Computed values

Calculations on Zn2SSe (P-4m2) (+2.4% biaxial strain in the (001) plane, other dimensions held) with HSE yield a theoretical smallest direct gap of 2.605 eV.
Calculations on Mo2SSe2Te (Pm) with LDA (VWN) yield a hole mass (harmonic mean over directions) of 1.148 m_e.
With r²SCAN, we obtain for InAl3S2Se4 (P1) a formation energy of -0.99 eV per atom.
With BEEF-vdW, we obtain for Ta2Nb2Pt (Cm) a volume of 17.7 Å³ per atom.
With HSE, we obtain for Ag2Sr2S2Se (C2/m) a theoretical band gap of 1.96 eV.
Calculations on strontium magnesium copper silicide (SrMgCu2Si2) (P-3m1) with PET-OMat-S (machine-learned potential) yield a bulk modulus of 69 GPa.
With HSE06+D3, we obtain for elemental chlorine (Cmce) a lowest optical phonon at the zone centre (negative if imaginary) of 28.07 cm⁻¹.
With r²SCAN, we obtain for Zr2CP (P4/mmm) a density of 5.889 g/cm³, a mean distance to the nearest neighbour of 2.509 Å, a mean distance from C to its 6 nearest neighbours of 2.514 Å and a mean distance from P to its 6 nearest neighbours of 2.514 Å.
With MS-B86bl, we obtain for NdPt2 (Fd-3m) a density of states within about 0.4 eV of the Fermi level of 1.593 states/eV per atom, a spin polarisation near the Fermi level of 66.28 % and a largest spin moment on one atom of 3.052 μB.
With vdW-DF3-opt2, we obtain for CrF6 (R-3) (at 2 GPa) (remark: without LO-TO splitting) a highest zone-center phonon frequency of 703 cm⁻¹.
Calculations on In3Ga2As2Sb3 (R3m) with r²SCAN yield a lattice constant a of 4.391 Å, a lattice constant c of 53.86 Å, a density of 5.535 g/cm³ and a mean distance to the nearest neighbour of 2.619 Å.
Calculations on LaIrH6 (R-3m) (+2.4% biaxial strain in the (11-20) plane) with r²SCAN+D3(BJ) yield a theoretical smallest direct gap of 3.229 eV.
Calculations on intermetallic ZrPdSn (P6_3mc) with GGA-PBEsol yield an elastic constant C33 of 148.9 GPa, an elastic constant C44 of 65.38 GPa, a Drude plasma energy (in the basal plane) of 2.200 eV, a resistivity times mean free path, ρλ (mean over directions) of 42.09 10⁻¹⁶ Ω m², a resistivity times mean free path, ρλ (in the basal plane) of 42.73 10⁻¹⁶ Ω m² and a Poisson's ratio (Hill average) of 0.296.
Calculations on Zn3PI3 (Pm) (-2.4% uniaxial strain along [100]) with r²SCAN yield a volume of 29.6 Å³ per atom.
With SevenNet-0 (machine-learned potential), we obtain for InAgTe2O8 (C2/m) a formation energy of -0.89 eV per atom.
Calculations on intermetallic Y4RuZn3 (P4/mmm) with GGA-PBEsol yield a density of states within about 0.2 eV of the Fermi level of 0.854 states/eV per atom, a shear modulus (Hill average) of 36.53 GPa, a Young's modulus (Hill average) of 94.63 GPa, an elastic constant C11 of 122.5 GPa, an elastic constant C12 of 59.87 GPa and an elastic constant C13 of 57.30 GPa.
With PET-OMAD-S (machine-learned potential), we obtain for Sc2SbAs (R-3m) a bulk modulus of 77 GPa.
In experiments on CuAlSe2 (I-42d), the volume is 21.54 Å³/atom (diffraction). With PET-OMAD-S (machine-learned potential), we obtain for CuAlSe2 (P42/m) a volume of 24.6 Å³ per atom.
Calculations on intermetallic TiPt3In2 (P4/mmm) (same cell size and shape as TiRh3In2) with GGA-PBEsol yield a mean distance to the nearest neighbour of 2.701 Å and a mean distance from the Pt site to its first shell of neighbours of 2.854 Å.
With SevenNet-l3i5 (machine-learned potential), we obtain for lanthanum bismuth scandium oxide (LaBiSc2O6) (R3) (same cell size and shape as LaBiAl2O6) (remark: without LO-TO splitting) a highest zone-center phonon frequency of 877 cm⁻¹.
Calculations on ZnMgGe2As4 (I-4) with PET-OMat-S (machine-learned potential) yield a shear modulus (Hill average) of 29.90 GPa, a Young's modulus (Hill average) of 75.75 GPa, an elastic constant C11 of 81.14 GPa, an elastic constant C12 of 40.07 GPa, an elastic constant C13 of 41.10 GPa and an elastic constant C33 of 80.22 GPa.
With TASK, we obtain for manganese palladium platinum oxide (MnPd2PtO6) (Cmmm) (+1.5% biaxial strain parallel to (001)) a net magnetic moment of 0.46 μB per atom.
With r²SCAN, we obtain for Ba2PtCuSb2 (Amm2) a density of states within about 0.4 eV of the Fermi level of 0.410 states/eV per atom.
Calculations on copper indium gallium sulfide (Cu2InGaS4) (I-42m) with r²SCAN+SOC yield a formation energy of -0.69 eV per atom.
With HSE, we obtain for sodium indium gallium selenide (Na2InGaSe4) (I-4) a lattice constant a of 6.645 Å, a lattice constant c of 10.44 Å, a density of 3.938 g/cm³, a mean distance to the nearest neighbour of 2.557 Å, a shortest distance from Ga to its first shell of neighbours of 2.415 Å and a longest distance from Ga to its first shell of neighbours of 2.415 Å.
Calculations on sodium gold cobalt oxide (Na2AuCoO4) (Pm) with GGA-PBEsol yield a formation energy of -1.00 eV per atom.
With HSE, we obtain for potassium thallium indium bromide (KTl2InBr4) (P2/m) (-2.4% biaxial strain parallel to (100)) a theoretical smallest direct gap of 2.362 eV.
With GGA-PBEsol, we obtain for rubidium technetium fluoride (RbTcF6) (Fm-3m) a volume of 25.4 Å³ per atom.
Calculations on Al5AsSb4 (R3m) (+3% uniaxial strain parallel to [1-100]) with GGA-PBEsol (remark: without LO-TO splitting) yield a highest zone-center phonon frequency of 350 cm⁻¹.
Calculations on TiHfN2O (I4mm) (+1.6% biaxial strain parallel to (110)) with BLYP+U yield a static dielectric constant of 27.9.
Calculations on intermetallic TaAu6Al (P4/mmm) with AM05 yield a formation energy of -0.04 eV per atom.
With HISS, we obtain for intermetallic NbTiZnIn (P4mm) (same cell size and shape as HfTiZnIn) a density of states within about 0.2 eV of the Fermi level of 0.478 states/eV per atom and a mean Fermi velocity of 4.499 10⁵ m/s.